ordered Sn$_{0.5}$Ge$_{0.5}$O$_2$ (P$\bar{4}$2$_1$m, #113) was studied in DFT-PBE, where its atomic volume equals 11.2 Å3/atom.
Within rSCAN, W$_3$MoS$_2$Se$_6$ (P3m1, #156) is found to have a calculated electronic band gap of 0.54 eV.
Within SevenNet-0 (machine-learned potential), MnFeCr$_4$S$_8$ (F$\bar{4}$3m, #216) (remark: not the ground state) is found to have a Hill-averaged shear modulus G$_H$ of 23.73 GPa, an E$_{VRH}$ of 60.32 GPa, a second-order elastic constant C$_{11}$ of 70.36 GPa, a second-order elastic constant C$_{12}$ of 30.61 GPa, a second-order elastic constant C$_{44}$ of 26.72 GPa and a Poisson's ratio ν$_H$ in the Hill approximation of 0.271.
MgHgSe2 (P3m1) was studied in DFT-r2SCAN, where its atomic volume equals 27.9 Å3/atom.
LiCa$_2$InO$_4$ (P4/mmm, #123) was studied in MACE-MPA-0 (machine-learned potential), where its bulk modulus equals 88 GPa.
Within DFT-PBE, NdFeB$_3$C (Pbam, #55) is found to have an a of 5.755 Å, a b-axis lattice constant of 11.28 Å and a lattice constant c of 3.686 Å.
Within DFT-PBE, RuPdSi$_4$ (P4/mmm, #123) is found to have an atomic volume of 15.7 Å3/atom.
Within DFT-PBEsol, ordered In$_{0.5}$Sc$_{0.5}$N (Cm, #8) is found to have an average electron effective mass of 0.31 m_0.
Within DFT-PBE, PbGe (P6$_3$/mmc, #194) (at p = 4.5 GPa) is found to have a total DOS at the Fermi energy of 0.527 states/eV per atom.
cubic double perovskite barium iron molybdate was studied in DFT-r2SCAN, where its highest spin moment of any atom equals 3.920 μ_B. In the lab, it shows an ordered moment of 4.1 μB (for Fe, 10 K, neutron powder diffraction).
TiTaNbRu3 (Amm2) (-3.6% biaxial strain in the (010) plane) was studied in DFT-PBE, where its density of states within about 0.2 eV of the Fermi energy equals 0.843 states/eV per atom.
Within DFT-PBE, FeCuHgAl (P4mm, #99) (at p = 8 GPa) is found to have a magnetic moment per atom of 0.51 μB per atom.
Within DFT-PBEsol, L12 Pd$_3$Au is found to have a density of states within about 0.2 eV of the Fermi energy of 1.347 states/eV per atom.
AlB$_3$N$_4$ (P$\bar{4}$3m, #215) (+4.5% strain applied along the [111] axis) was studied in GFN1-xTB (tight binding), where its strain-induced change in total energy equals 21.35 meV/atom and its σ$_{uniaxial}$ (tensile > 0) equals 20.19 GPa.
hafnium disulfide (P6$_3$/mmc, #194) was studied in PBE+D3(BJ) (remark: doubtful), where its density of states within about 0.2 eV of the Fermi energy equals 0.108 states/eV per atom.
Within DFT-PBEsol, Ru$_4$Pt$_2$NiAl$_7$ (P4mm, #99) (-1.6% strain applied along the [110] axis) is found to have an atomic volume of 13.2 Å3/atom.